Calculated properties

1. PbCaZr2O6 (P4/mmm): PBEsol (remark: without LO-TO splitting) top zone-centre optical mode 788 cm⁻¹
2. MnCo7 (Pmm2): MACE-MPA-0 (machine-learned potential) (remark: without LO-TO splitting) top zone-centre optical mode 227 cm⁻¹
3. Cs2NiO2 (I4/mmm), -2.4% biaxial strain in the (001) plane: PBEsol electron effective mass m* 3.58 m0
4. SrPbTi2O6 (Pmm2): LDA (remark: doubtful) orientationally averaged effective hole mass (harmonic average) 1.424 m0
5. TiZr2NbSi4 (Pmm2): vdW-DF-cx (remark: doubtful: it includes the strain energy of another functional's geometry) formation energy -0.53 eV atom⁻¹
6. WReTe4 (P-6m2), under an applied pressure of 6 GPa: r²SCAN+rVV10 length of lattice vector a 3.505 Å, c 13.12 Å, mass density 10.47 g/cm^3, mean NN distance 2.682 Å
7. CsCl-type RuSi (Pm-3m), +2% biaxial strain in the (001) plane: r2SCAN (remark: doubtful) DOS within ~0.2 eV of EF 0.131 states/eV per atom
8. Ta2GeSn (P-6m2): PBEsol DOS within ~0.2 eV of EF 0.962 states/eV per atom
9. Mn2PtCdSb2 (Pm): PBEsol formation energy 0.12 eV atom⁻¹
10. Re4SeTe7 (P3m1): PBEsol net spin moment 0.01 μB per atom
11. Ag3Sb (Pm-3m): PBE formation energy 0.02 eV atom⁻¹ [experiment: Ag3Sb (Pmm2): formation enthalpy -0.5199 kJ/mol (powder, EMF)]
12. Nb5C6 (P63/mcm): PBE DOS within ~0.4 eV of EF 0.325 states/eV per atom
13. GaAlN2 (P3m1), -3% biaxial strain in the (0001) plane: revPBE+D3(BJ) orientationally averaged effective hole mass (harmonic average) 0.681 m0
14. SiO2 (Cc), -4.5% uniaxial strain along [100], other dimensions held: Tersoff (force field) strain energy 12.46 meV/atom, uniaxial stress (+ tensile, − compressive) -5.606 GPa
15. Co2Ni2Cu (R3m), +1.5% biaxial strain in the (0001) plane: LDA average volume per atom 10.4 Å³ per atom
16. CrPtTe4 (P2/m): LDA (remark: doubtful: it includes the strain energy of another functional's geometry) formation energy -0.17 eV atom⁻¹